LDA predicts that delafossite CuAlO2 (R-3m, no. 166) has an E_f of -2.36 eV per atom. PBEsol gives Eu3Fe5O12 (Ia-3d) a cell volume per atom of 11.7 Å3/atom. Experimentally, it has a volume of 12.20 Å³/atom (diffraction). HSEsol, Reuss's bound, as under hydrostatic pressure gives alpha-BeH2 (Ibam) a B_0 of 27 GPa. rev-vdW-DF2 gives vacancy-ordered double perovskite Cs2TeBr6 (Fm-3m) an E_f of -1.14 eV per atom. PBEsol gives BiMn2O5 (Pbam) a stiffness matrix element C33 of 285 GPa, a stiffness matrix element C44 of 83.3 GPa and a stiffness matrix element C66 of 70.7 GPa. HSE06 predicts that SrB4O7 (Pmn21) has an E_f of -2.73 eV per atom. As measured, it has a formation enthalpy of -3332.6 kJ/mol (orthorhombic, 298 K). r2SCAN gives YCl3 (C2/m, no. 12) a lattice parameter a of 6.931 Å, a cell parameter along the b axis of 11.968 Å, a cell length c of 6.586 Å and a crystallographic angle β of 109.97 °. Experiment gives it a = 6.92, b = 11.94, c = 6.44 Å (diffraction, on the paper's own axes). r2SCAN predicts that C15 LaRu2 (Fd-3m) has a cell volume per atom of 18.9 Å3/atom. In experiments on LaRu2 (Fd-3m), the volume is 19.49 Å³/atom (diffraction).